Calculated properties

zinc-blende boron monophosphide; DFT (LDA); volume 11 Å^3/atom [experiment: volume 11.77 Å³/atom (diffraction)]
InAl2P2N (P3m1); DFT (LDA); volume 18 Å^3/atom
fluorite-type mercury difluoride, under an applied pressure of 1.5 GPa; DFT (PBEsol); volume 14 Å^3/atom [experiment: HgF2 (Fm-3m) at ambient pressure: volume 14.17 Å³/atom (diffraction)]
rock-salt strontium monosulfide, under an applied pressure of 2 GPa; DFT (r2SCAN); volume 27 Å^3/atom [experiment: SrS (Fm-3m) at ambient pressure: volume 27.26 Å³/atom (diffraction)]
rock-salt hafnium(IV) carbide; DFT (PBE); volume 13 Å^3/atom
ordered Si0.5Sn0.5 (P-6m2); DFT (r2SCAN); volume 27 Å^3/atom
LaCd (R-3m); PET-MAD-S 1.6 (machine-learned potential); volume 30 Å^3/atom [experiment: LaCd (Pm-3m): volume 29.89 Å³/atom (diffraction)]
fluorite-type LuH2 (Fm-3m); PET-OMAD-S (machine-learned potential); volume 10 Å^3/atom [experiment: volume 10.62 Å³/atom (diffraction)]
In (I4/mmm), +1.5% biaxial strain in the (001) plane; AM05; volume 26 Å^3/atom [experiment: unstrained In (I4/mmm): volume 26.02 Å³/atom (diffraction)]
antiperovskite Sr3NSb (Pm-3m), +1.6% biaxial strain in the (111) plane; DFT (PBEsol); volume 28 Å^3/atom
TaWMo2 intermetallic (Fm-3m); EAM (force field); volume 16 Å^3/atom
δ-hafnium(III) nitride; DFT (PBEsol); volume 11 Å^3/atom [experiment: volume 11.53 Å³/atom (diffraction)]